Calculated properties

formula & space group & case & method & remark & result & expt. \\
\hline
monoclinic ZrO2 & P21/c & +3.6% shear strain between [010] and [001] & DFT-PBE & doubtful: the differences between the cells may be largely numerical noise or rounding & orientationally averaged effective hole mass (harmonic average) 2.622 m0 & - \\
B₂NP & P6̄m2, No. 187 & pressurized to 3 GPa & rSCAN & - & calculated minimum direct energy gap 0.565 eV & - \\
Al₂BN₃ & P3m1, No. 156 & - & DFT-PBE & doubtful & conduction-band effective mass 0.67 m0 & - \\
MgSc₂GeO₆ & P2₁/c, No. 14 & pressurized to 15 GPa & DFT (r2SCAN) & - & lowest zone-center optical phonon frequency (negative if imaginary) 121.7 cm^-1; ⟨ε_∞⟩ 4.211; isotropically averaged refractive index n(λ → ∞) 2.052 & - \\
NaH & Fm-3m & +0.5% biaxial strain in the (001) plane & AM05 & - & calculated minimum direct energy gap 4.553 eV & - \\
RbLaSn2O6 & P4/mmm & -0.75% biaxial strain in the (100) plane & DFT-PBEsol & - & strain-induced change in total energy 1.807 meV/atom; mean in-plane normal stress in the tension-positive convention -2.595 GPa & - \\
carbon dioxide (CO₂) & P6₂22, No. 180 & pressurized to 6 GPa & mBJ & - & calculated band gap 8.2 eV & - \\
ordered Cd₀.₂Zn₀.₈Se & I4̄m2, No. 119 & ε = +1.6% along [110], all other strain components zero & DFT-PBE & - & calculated minimum direct energy gap 0.855 eV & Cd0.2Zn0.8Se (alloy, zincblende, F-43m): band gap 2.37 eV (film, 300 K, spectroscopic ellipsometry) \\
Bi & Im-3m & - & DFT (r2SCAN) & - & V/N 31 Å³/atom & Bi (R-3m): volume 35.38 Å³/atom (diffraction) \\
BiSb3Se2Te4 & R3m & - & optB88-vdW & - & calculated minimum direct energy gap 0.149 eV & - \\
zinc-blende CdTe & F-43m & +2.4% uniaxial strain along [110] & PET-OMat-S+D3(BJ) (machine-learned potential) & - & strain-induced change in total energy 1.906 meV/atom; axial stress under uniaxial loading (tensile positive) 0.799 GPa & - \\
ordered Cd₀.₅Hg₀.₅Te & P3m1, No. 156 & pressurized to 2 GPa & PW91 & - & lowest zone-center optical phonon frequency (negative if imaginary) 18.70 cm^-1 & - \\